Simulation summary

Q: What does r²SCAN give for AsCdRb (#129)?
A: The volume is 29.6 Å³/atom.

Q: What does r²SCAN+rVV10 give for TaNb2ReS8 (Imm2)?
A: The volume is 18.8 Å³/atom.

Q: What does r²SCAN give for NpO6Ti2 (#12)?
A: The volume is 12.4 Å³/atom.

Q: What does r²SCAN give for Ta2WOs3 (P63/mmc)?
A: The volume is 16.1 Å³/atom.

Task: estimate the PBE result for Ba2V5O9 (P4/mmm) (no spin).
Answer: volume 11.5 Å³/atom

Q: What does PBE give for CrLaN2 (#129)?
A: The volume is 13.5 Å³/atom.

Task: estimate the r²SCAN result for Lu4Zn15 (#47).
Answer: volume 17.0 Å³/atom

Q: What does r²SCAN+U give for CoFe4LiO8 (#160)?
A: The volume is 10.3 Å³/atom.

Q: What does r²SCAN give for ClNeO4Rb (#216)?
A: The volume is 16.0 Å³/atom.

Task: estimate the HSE06 result for FLi (#194).
Answer: volume 9.4 Å³/atom
In experiments on FLi (Fm-3m), the volume is 8.17 Å³/atom (diffraction).

Task: estimate the r²SCAN result for Al2Ba2Fe2H13 (#174).
Answer: volume 10.3 Å³/atom

Task: estimate the PBEsol result for BCoMo (#62).
Answer: volume 10.0 Å³/atom
In experiments on it, the volume is 10.39 Å³/atom (diffraction).

Task: estimate the r²SCAN result for BHO (#155).
Answer: volume 13.9 Å³/atom

Q: What does r²SCANh give for FeO (#15)?
A: The volume is 10.0 Å³/atom.
In experiments on FeO (R-3m), the volume is 10.07 Å³/atom (8 K, diffraction).

Task: estimate the r²SCAN result for NaZnPO4 (Cmcm).
Answer: volume 11.6 Å³/atom
Experimentally, NaZnPO4 (P21/c) has a volume of 12.75 Å³/atom (diffraction).

Task: estimate the r²SCAN result for Rb3Ba2BiI4 (P2/m).
Answer: volume 49.9 Å³/atom

Task: estimate the r²SCAN+U result for Co3MgNiO8 (#160).
Answer: volume 10.2 Å³/atom

Task: estimate the r²SCAN result for Ru7Sc12 (#204) (ISPIN = 1).
Answer: volume 19.5 Å³/atom

Q: What does HSEsol give for Rb3S3Sb (#198)?
A: The volume is 33.4 Å³/atom.

Q: What does r²SCAN+rVV10 give for Lu4Pt3Sb4 (#215)?
A: The volume is 23.6 Å³/atom.

Task: estimate the r²SCAN result for As4Nb5Pd4 (#87).
Answer: volume 16.2 Å³/atom
Measurements on As4Nb5Pd4 (I4/m) find a volume of 15.89 Å³/atom (diffraction).

Task: estimate the r²SCAN result for AsMn2NaS (#107).
Answer: volume 21.5 Å³/atom

Task: estimate the r²SCAN result for Ra2TiO3(TeO3) (R3m).
Answer: volume 16.0 Å³/atom

Q: What does r²SCAN give for Lu4Na3O8Ti2 (#166)?
A: The volume is 12.9 Å³/atom.